Formula & Space group & Case & Functional & Remark & Result & measured \\
\hline
BiSb$_{5}$Te$_{9}$ & Cm, no. 8 & free-standing 2D crystal, 1 layer & vdW-DF-cx & - & computed smallest direct gap 0.989 eV & - \\
ScGe$_{2}$SbSe$_{5}$ & P3m1, no. 156 & free-standing 2D crystal, 1 layer & r²SCAN & doubtful: it includes the strain energy of another functional's geometry & formation energy -0.65 eV per atom & - \\
PtIn2 & Fm-3m & Pd substituting for Pt, 1 in 8 & GGA-PBE & - & density of states within about 0.4 eV of the Fermi level 0.418 states/eV per atom & - \\
Si2CGe & P3m1 & B substituting for C (site 1 of 2), 1 in 8 & GGA-PBE & - & lattice constant a 3.480 Å; lattice constant c 11.94 Å; mean distance from the doped site to its 4 nearest neighbours 2.063 Å; change in volume per atom 0.983 % & - \\
HInO$_{2}$ (1 0 0) surface & Pmn2$_{1}$, no. 31 & 8.1 Å film & revPBE+D3(BJ) & - & computed smallest direct gap 1.775 eV & HInO2 (Pmn21): optical gap = 3.7 eV (at an unstated temperature, by diffuse reflectance, on a powder) \\
ordered Cd$_{0.75}$Zn$_{0.25}$S & P$\bar{4}$3m, no. 215 & - & B3LYP & - & computed widest gap near the Fermi level 2.672 eV; computed gap between filled and empty levels 2.672 eV & - \\
3R-CaSi$_{2}$ & - & - & GGA-PBEsol & - & volume 21.9 Å³ per atom & CaSi2 (P-3m1): volume = 22.25 Å³/atom (diffraction) \\
MoSiC$_{2}$ & P3m1, no. 156 & molybdenum-site vanadium (site 2 of 2), 1 in 8 & GGA-PBE & - & lattice constant a 3.114 Å; lattice constant c 10.98 Å; mean distance from the doped site to its 4 nearest neighbours 1.984 Å; change in volume per atom -0.742 % & - \\
delafossite CuInO2 & R-3m & Sn substituting for In, 1 in 7 & r²SCAN & - & substitution energy 1.06 eV & - \\
chalcopyrite Ga2PAs & I-42d & (110) surface, 9.8 Å film & GGA-PBEsol & - & surface energy 0.80 J/m² & - \\
GeSe$_{2}$ & P$\bar{3}$m1, no. 164 & free-standing 2D crystal, 1 layer & PBE+D3(BJ) & - & work function 5.53 eV & - \\
InGa4PSb4 & Cm & (010) surface, 6.4 Å film & SevenNet-0 (machine-learned potential) & - & surface energy 0.36 J/m² & - \\